First-principles data

| compound | space group | case | functional | result | experimental value |
|---|---|---|---|---|---|
| orthorhombic BaSi2 | Pnma | -2% uniaxial strain along [010] | CAM-B3LYP | calculated smallest direct gap 4.280 eV | BaSi2 (Pnma): smallest direct gap = 1.39 eV (film, 500 nm, 295 K, direct absorption edge from photocurrent spectrum) |
| RbGaH₄ | F-43m, No. 216 | (111)-plane biaxial strain: +1% | HSE06 | calculated smallest direct gap 6.078 eV | - |
| SrTa₂S₅O | Cm, No. 8 | +2% [001] uniaxial strain, lateral dimensions fixed | r2SCAN+rVV10 | calculated smallest direct gap 1.600 eV | - |
| MgCd₂Zn₄O₇ | Cm, No. 8 | (001)-plane biaxial strain: -0.5% | PBE0 | calculated smallest direct gap 3.151 eV; energy relative to the unstrained cell 0.417 meV/atom; mean in-plane stress, positive in tension -1.228 GPa | - |
| BeGaAlTe₄ | I-4, No. 82 | (001)-plane biaxial strain: -0.8% | evGW0@r2SCAN | calculated smallest direct gap 2.634 eV | - |
| magnesium sulfide | R3m, No. 160 | - | HSE06 | calculated smallest direct gap 4.542 eV | - |
| Al₄N₂PAs | I-4, No. 82 | - | PBE0 | calculated smallest direct gap 2.987 eV | - |
| CsLiZnSe₂ | I-4m2, No. 119 | - | LDA | calculated smallest direct gap 1.728 eV | - |